Calculated properties

PBE run on ordered Cs0.5Rb0.5Cl in P4/mmm, No. 123 finished: K0 = 16 GPa
PET-OMat-S (machine-learned potential) run on Ga5In5La2Pt in I-4m2, No. 119 finished: average volume per atom = 24.5 Å³ per atom
PET-MAD-S 1.6 (machine-learned potential) run on La3AlC in Pm-3m finished: average volume per atom = 27.7 Å³ per atom
LDA run on CdK4P2 in R-3m, No. 166, +2% uniaxial strain along [0001] finished: average volume per atom = 33.6 Å³ per atom
MACE-MPA-0+D3(BJ) (machine-learned potential) run on WMoS4 in P-6m2, +1% biaxial strain in the (0001) plane finished: average volume per atom = 18.1 Å³ per atom
r2SCAN run on NbSn2 in Fddd, No. 70, -2.4% uniaxial strain along [001] finished: calculated Eg = 0.00 eV [experimental value: unstrained NbSn2 (Fddd): band gap 0 eV (a metal, no gap)]
PBE run on CFeMn2Si in P4/mmm, No. 123 (remark: doubtful) finished: net spin moment = 0.42 Bohr magnetons per atom
SevenNet-l3i5 (machine-learned potential) run on O9Pb3TiZr2 in Amm2, No. 38 finished: formation energy from the elements = -2.38 eV atom⁻¹
PBEsol run on CdCoMg4O6 in P-3m1, No. 164 finished: net spin moment = 0.25 Bohr magnetons per atom
PBEsol run on GeSiSn in Pmm2, No. 25, -1.5% uniaxial strain along [001] finished: calculated Eg = 0.00 eV
PBE run on Bi2MgO6Sn in Cm, No. 8, at 5 GPa finished: calculated Eg = 2.68 eV
PBEsol run on lithium metahafnate (Li2HfO3) in C2/m, No. 12, +1% biaxial strain in the (001) plane finished: average volume per atom = 10.7 Å³ per atom
PET-MAD-S 1.6 (machine-learned potential) run on NO2SrTa in C2/m, No. 12 finished: average volume per atom = 13.2 Å³ per atom
PBEsol run on MoSTe in R3m, No. 160 (remark: doubtful: it includes the strain energy of another functional's geometry) finished: formation energy from the elements = -0.56 eV atom⁻¹
MACE-MPA-0 (machine-learned potential) run on AlC2Ta in P4/mmm, No. 123 finished: elastic stiffness coefficient c44 = 102.2 GPa, polycrystalline Poisson's ratio ν (Hill average) = 0.273, longitudinal sound velocity vl (polycrystalline) = 6.497 km/s, vt (polycrystal) = 3.629 km/s, ΘD (elastic) = 545.0 K
PBEsol run on CuAu-ordered Ga0.5In0.5Sb (remark: without LO-TO splitting) finished: highest optical phonon frequency at Γ = 200 cm-1
GW (G0W0 from PBE) run on AlAs2Ga2Sb in I-4m2, No. 119 finished: calculated Eg^dir = 0.849 eV
PET-OMAD-S (machine-learned potential) run on AsCdMg2P in P3m1, No. 156, on the lattice of Mg2ZnPAs finished: lowest ω_opt(Γ) (< 0 if imaginary) = 120.7 cm-1
GW (G0W0 from PBE) run on Li2NbO6Ta in P4/m, No. 83 finished: calculated Eg^dir = 3.451 eV
r2SCAN run on beta-NiZn in Pm-3m, No. 221, on the lattice of NiMn finished: electronic DOS in a window of about ±0.2 eV centered on the Fermi energy = 0.422 states/eV per atom, average electron speed at the Fermi level = 5.683 10⁵ m/s, spin polarization near the Fermi level = 8.96 %, max. atomic spin moment ms = 0.228 μ_B
PBEsol run on Hf2Zr2C3N in R-3m finished: formation energy from the elements = -1.26 eV atom⁻¹
PBE+D3(BJ) run on HAsS3 in R-3 finished: cell length a = 5.670 angstrom, c lattice constant = 17.49 angstrom, mass density = 3.522 g/cm³, ⟨dNN⟩ = 1.988 angstrom
Stillinger-Weber (force field) run on Hg2Cd2S3Se in P3m1 finished: elastic stiffness coefficient c44 = 26.91 GPa, polycrystalline Poisson's ratio ν (Hill average) = 0.294, longitudinal sound velocity vl (polycrystalline) = 3.974 km/s, vt (polycrystal) = 2.147 km/s, ΘD (elastic) = 241.8 K
PBE+D3(BJ) run on AgO4I in I-42m, -1% biaxial strain in the (001) plane finished: average volume per atom = 16.1 Å³ per atom [experimental value: unstrained AgO4I (I41/a): volume 14.51 Å³/atom (diffraction)]
PBEsol run on TlZr3 in Pm-3n, No. 223 finished: lowest ω_opt(Γ) (< 0 if imaginary) = 76.72 cm-1
PET-OMAD-S (machine-learned potential) run on cadmium tin nitride (CdSnN2) in R3m, No. 160 (remark: without LO-TO splitting) finished: highest optical phonon frequency at Γ = 648 cm-1
PBE run on wurtzite AlAs in P63mc, on the lattice of GaAs finished: calculated Eg^dir = 1.822 eV [experimental value: unstrained AlAs (zincblende, F-43m): smallest direct gap 3.14 eV (300 K, transmission)]
MACE-MPA-0 (machine-learned potential) run on CaTiO2S in P4/mmm (remark: without LO-TO splitting) finished: highest optical phonon frequency at Γ = 406 cm-1
PBEsol run on VGe2Sb in R3m finished: cell length a = 3.636 angstrom, c lattice constant = 20.08 angstrom, mass density = 6.889 g/cm³, ⟨dNN⟩ = 2.574 angstrom, smallest first-neighbour distance of vanadium = 2.521 angstrom, maximum distance from V to its first-shell neighbors = 2.838 angstrom
PBE+D4 run on InGaSe2 in R3m finished: lowest ω_opt(Γ) (< 0 if imaginary) = 40.23 cm-1
PBEsol run on CaO24Sr7Zr8 in Pm-3m, No. 221 finished: calculated Eg^dir = 3.244 eV
PET-OMat-S+D3(BJ) (machine-learned potential) run on Sn2CSe6 in C222 finished: average volume per atom = 33.5 Å³ per atom